Compound  Space group  Case  observed  Functional  Remark  Result
SnSe2 (tin diselenide)  I-42d, no. 122  -  SnSe2 (P-3m1): volume = 25.64 Å³/atom (diffraction)  PET-OMat-S (machine-learned potential)  -  atomic volume 34.6 Å³ per atom
InSe  -  sheet  -  r²SCAN  -  VBM depth below vacuum 6.24 eV
GaIn5N6  P3m1  -  -  PET-OMat-S+D3(BJ) (machine-learned potential)  -  E_f -0.11 eV per atom
Cr3Fe3Ga2  Amm2  -  -  GGA-PBEsol  -  E_f 0.00 eV per atom
SSeSn  -  2D form  -  HSE  doubtful  VBM depth below vacuum 6.29 eV
GaNaS2  I4/mcm, no. 140  -  -  PET-OMat-S (machine-learned potential)  without LO-TO splitting  ω_max(Γ) 374 cm⁻¹
Al2GaSb3  Imm2, no. 44  uniaxial strain ∥ [010]: +0.75%  -  GGA-PBEsol  without LO-TO splitting  ω_max(Γ) 311 cm⁻¹
Cu  Fm-3m  -  volume = 11.83 Å³/atom (diffraction)  GGA-PBEsol  -  atomic volume 11.4 Å³ per atom
ScHF  F-43m  -  -  SevenNet-0 (machine-learned potential)  -  E_f -1.86 eV per atom
MoSeTe  -  2D form, uniaxially strained in-plane by +0.75%, normal to a shortest lattice vector  -  revPBE  doubtful  VBM depth below vacuum 5.42 eV
C2HfO2Ta3  P3m1, no. 156  -  -  MACE-MPA-0 (machine-learned potential)  -  elastic stiffness constant C44 47.11 GPa
HfZrTiN3  P3m1  +1.5% biaxial strain in the (0001) plane  -  GGA-PBEsol  -  unit cell dimension a 3.184 angstrom; lattice parameter c 7.543 angstrom; volumetric mass density 9.017 g/cc; ⟨dNN⟩ 2.205 angstrom; shortest Ti–X distance (X in the first shell) 2.158 angstrom; longest Ti bond length in the first coordination shell 2.205 angstrom
HfMoN2  P-3m1, no. 164  ε_biax = +1.6% in the (10-10) plane, all other strains zero  -  PET-OMat-S (machine-learned potential)  -  E_strained − E_unstrained 12.60 meV per atom; mean in-plane stress σ∥ (positive = tensile) 10.84 GPa
cubic potassium antimonide  -  at 2 GPa  -  GGA-PBE  without LO-TO splitting  ω_max(Γ) 128 cm⁻¹
Al2In3N6Sc  P31m, no. 157  uniaxial strain ∥ [11-20]: -0.8%  -  GGA-PBE  without LO-TO splitting  ω_max(Γ) 665 cm⁻¹
CHfNTi  R3m, no. 160  +0.75% shear, axes [1-100] and [0001]  -  GGA-PBEsol  -  density of states within about 0.2 eV of the Fermi energy 0.295 states/eV per atom; average vF 6.714 10⁵ m/s; E_strained − E_unstrained 0.397 meV per atom; tangential stress 1.567 GPa